DFT results

According to r2SCAN meta-GGA, a (1 1 0)-oriented surface of Al<sub>2</sub>ZnSiN<sub>4</sub> in Pmc2<sub>1</sub>, orthorhombic has a surface energy per unit area of 2.44 J m⁻².
At the r2SCAN+rVV10 level, InAlWO6 in P321, trigonal shows a V/N of 10.8 A^3/atom.
At the r2SCAN+rVV10 level, a (0 1 1)-oriented surface of Cd<sub>7</sub>MoAs<sub>16</sub> in I222, orthorhombic shows a surface energy per unit area of 0.63 J m⁻².
According to r2SCAN meta-GGA, HfZr2Sn2N2 in R-3m has an E<sub>f</sub> of -1.19 eV per atom.
At the r2SCAN+rVV10 level, CuGeSbTe in P3m1 shows a density ρ of 5.98 g/cm^3, an energy above the convex hull of competing phases of 55 meV atom⁻¹, an E<sub>coh</sub> per atom of 3.38 eV per atom and a DOS at the Fermi level of 0.22 per eV per atom.
According to r2SCAN meta-GGA, a (1 0 -1)-oriented surface of AlCoGeO<sub>5</sub> in Cc, monoclinic (non-spin-polarized) (remark: may be polar) has a surface energy per unit area of 1.65 J m⁻².
At the HSE06 hybrid DFT level, Na<sub>6</sub>O<sub>2</sub>IBr in Fm-3m, cubic shows a calculated smallest direct band-gap energy E<sub>g</sub>,dir of 3.53 eV and a calculated energy gap including spin-orbit interaction of 3.49 eV.
At the r2SCAN+rVV10 level, AgHBrF in Cmc2<sub>1</sub>, orthorhombic shows a magnetization M of 0.00 μ_B/atom.
At the r2SCAN meta-GGA level, TiCoN<sub>2</sub> in I-42d, tetragonal shows a density ρ of 4.90 g/cm^3 and an E<sub>coh</sub> per atom of 5.60 eV per atom.
At the r2SCAN+rVV10 level, La2GeS in R-3m shows a density ρ of 5.63 g/cm^3, an energy above the convex hull of competing phases of 37 meV atom⁻¹, an E<sub>coh</sub> per atom of 5.62 eV per atom and a DOS at the Fermi level of 0.23 per eV per atom.
At the r2SCAN meta-GGA level, CrTiC<sub>2</sub> in P2<sub>1</sub>/m, monoclinic shows a density ρ of 5.46 g/cm^3, an energy above the convex hull of competing phases of 67 meV atom⁻¹, an E<sub>coh</sub> per atom of 6.27 eV per atom and a DOS at the Fermi level of 0.38 per eV per atom.
According to r2SCAN meta-GGA, a (0 2 1)-oriented surface of Sc<sub>2</sub>La<sub>2</sub>Sr<sub>2</sub>O<sub>7</sub>S in Cmmm, orthorhombic has a surface energy per unit area of 0.99 J m⁻².
At the r2SCAN+rVV10 level, Nb<sub>3</sub>TeI<sub>7</sub> in P3m1, trigonal shows a magnetization M of 0.00 μ_B/atom.
According to r2SCAN meta-GGA, a (1 1 0)-oriented surface of RuBi<sub>3</sub>Ag<sub>20</sub>F<sub>32</sub> in I-4, tetragonal (remark: perhaps lowered by a distortion) has a surface energy per unit area of 0.42 J m⁻².
At the r2SCAN meta-GGA level, SnGe25Si14 in P-4 shows an E<sub>f</sub> of 0.02 eV per atom.
According to r2SCAN+D4, ordered Hf<sub>1.5</sub>Ti<sub>0.5</sub>Po in P4mm, tetragonal has a modulus of rigidity (G) of 29 GPa and an elastic modulus of 72 GPa.
At the r2SCAN meta-GGA level, Ti<sub>25</sub>Hf<sub>8</sub>Si<sub>15</sub> in I422, tetragonal shows a modulus of rigidity (G) of 93 GPa and an elastic modulus of 229 GPa.
At the r2SCAN+rVV10 level, the (11-1) surface of In2WO4 in C2 shows a surface energy per unit area of 0.26 J m⁻².
At the r2SCAN meta-GGA level, the (10-11) surface of GaAl7O12 in R-3 shows a surface energy per unit area of 1.84 J m⁻².
According to HSE06 hybrid DFT, Cu2In2O5 in Pna21 has a V/N of 11.9 A^3/atom. Experiment gives Cu2In2O5 (Pna21) a volume of 11.85 Å³/atom (diffraction).
At the GGA-PBEsol level, a (1 5 0)-oriented surface of BiPt<sub>3</sub>Sb<sub>2</sub> in Cmcm, orthorhombic shows a surface energy per unit area of 0.77 J m⁻².
At the r2SCAN+D4 level, CuPt2Se6 in P-31m shows an E<sub>f</sub> of -0.30 eV per atom.
According to r2SCANh, BaHfAlP3 in Cmcm has a V/N of 23.2 A^3/atom.
According to r2SCAN+U, MnTi3O8 in P2 has a calculated smallest direct band-gap energy E<sub>g</sub>,dir of 2.09 eV.
At the the study of a defect in DD-RSH-CAM (with r2SCAN's lattice and size correction) level, the point defect H<sub>i</sub> in ordered Hf<sub>0.5</sub>Ti<sub>0.5</sub>O<sub>2</sub> in I4<sub>1</sub>md, tetragonal shows a donor level below the CBM (DD-RSH-CAM) of 1.63 eV, a DD-RSH-CAM energy separation between the deepest defect level and the nearer of the VBM and CBM of 1.63 eV and a DD-RSH-CAM formation energy of H_i⁺ at the VBM referenced to H<sub>2</sub> gas of -2.96 eV.
According to r2SCAN+U, Ni<sub>11</sub>Rb<sub>4</sub>O<sub>24</sub> in P-1, triclinic has a V/N of 13.7 A^3/atom.
According to GW (G0W0 from r2SCAN), SnPb<sub>7</sub>Cs<sub>8</sub>O<sub>12</sub> in P1, triclinic (start: r²SCAN) has a calculated E<sub>gap</sub> of 3.90 eV.
According to the study of doping limits (r2SCAN, against HSE06's band edges), CuLi<sub>13</sub>K<sub>2</sub>Si<sub>4</sub>O<sub>16</sub> in C2/m, monoclinic has an n-type doping limit (E<sub>CBM</sub> − E<sub>F</sub>) of 3.89 eV.
According to r2SCAN meta-GGA, YCa<sub>3</sub>O<sub>4</sub> in Pm-3m, cubic has a modulus of rigidity (G) of 88 GPa and an elastic modulus of 216 GPa.
At the HSE06 hybrid DFT level, Sr<sub>3</sub>As<sub>2</sub>O<sub>8</sub> in R-3m, rhombohedral shows a calculated smallest direct band-gap energy E<sub>g</sub>,dir of 6.27 eV.
At the r2SCAN meta-GGA level, a (0 0 1)-oriented surface of PbNi in P4/nmm, tetragonal shows an adsorption energy of intact H<sub>2</sub>S (r²SCAN) of -0.12 eV.
According to r2SCAN+rVV10, a (1 0 1)-oriented surface of RaCO<sub>3</sub> in Pnma, orthorhombic has an ionization energy of 4.96 eV.